DFT results

formula  symmetry  functional  result  expt.
hexagonal MnCoGe  P6₃/mmc  DFT-PBE  heat of formation -0.2 eV per atom  -
rubidium cadmium phosphide RbCdP₇  P321  DFT-r2SCAN  net spin moment 0.0 Bohr magnetons per atom  -
chromium fluoride Cr₃F₈  P1̄  r²SCAN+U  computed minimum direct band gap 1.77 eV  -
tantalum carbide Ta₃C₂  R3̄m  r²SCAN+rVV10  crystal density 14.90 g/cm³; E_compound − E_competing phases 3 meV atom⁻¹; energy of cohesion 8.82 eV per atom; Fermi-level density of states 0.24 per eV per atom  -
Li3Ni5Si2  R-3m  DFT-r2SCAN  maximum local magnetic moment 0.33 Bohr magnetons; spontaneous magnetization 0.15 T; spin polarization ratio at the Fermi energy (absolute value) 21 %; energetic preference for ferromagnetism over the lowest-lying alternative ordering 8.8 meV per magnetic atom  -
monoclinic Gd2O3  C2/m  DFT-HSE06  computed E_gap 5.3 eV  optical gap = 5.1 eV (roughly, at an unstated temperature, by electron energy-loss spectroscopy, on a thinned polycrystal)
CuCdFe4O8  Cm  DFT-r2SCAN  net spin moment 0.0 Bohr magnetons per atom  -
MnCrIr₂O₅F₃  Pmn2₁  a learned potential, harmonic, on a structure that the potential relaxed and DFT didn't  lowest zone-center optical phonon frequency (MLIP, imaginary shown as negative) 57 cm^-1; highest zone-centre mode wavenumber from an ML force field neglecting LO/TO splitting 768 cm^-1; minimum phonon frequency over cell-doubling q-points with a machine-learned interatomic potential (negative values denote imaginary frequencies) 21 cm^-1; MLIP minimum phonon frequency ω_min (negative if imaginary, otherwise 0) 0 cm^-1; highest phonon wavenumber calculated with a machine-learning force field 778 cm^-1; first moment of the normalised phonon DOS from a machine-learned potential 378 cm^-1  -
As₂O₃  C2  r²SCAN+rVV10  crystal density 3.98 g/cm³; E_compound − E_competing phases 15 meV atom⁻¹; energy of cohesion 4.22 eV per atom  As2O3 (arsenolite, Fd-3m): density = 3.865 g/cm³ (X-ray density); As2O3 (phase not stated): cohesive energy = 4.16 eV per atom (heats of formation)
cesium lithium gadolinium iodide CsLi₂GdI₆  R3̄  DFT-PBE  heat of formation -1.4 eV per atom  -
Rb₂Sr(O₂)₂He  I4̄2d  DFT-r2SCAN  heat of formation -1.4 eV per atom  -
cesium sodium scandium sulfide CsNaSc₂S₄  R3̄m  r²SCAN+rVV10  average volume per atom 23 Å^3/atom  -